crystal; symmetry; case; method; remark; cell volume per atom [A^3/atom]; observed
LaAlO3; I4/mcm; -; RPBE; -; 11.4; LaAlO3 (Pm-3m): volume = 11.08 Å³/atom (diffraction)
AgCuIn2Se4; Fmm2, No. 42; -; PBEsol; -; 26.3; -
MgCd2ZnTe4; Cm, No. 8; +0.5% [001] uniaxial strain; MACE-MPA-0+D3(BJ) (machine-learned potential); -; 33.0; -
NdAu2Si2; I4/mmm, No. 139; -; rSCAN; not the ground state; 19.1; volume = 18.63 Å³/atom (diffraction)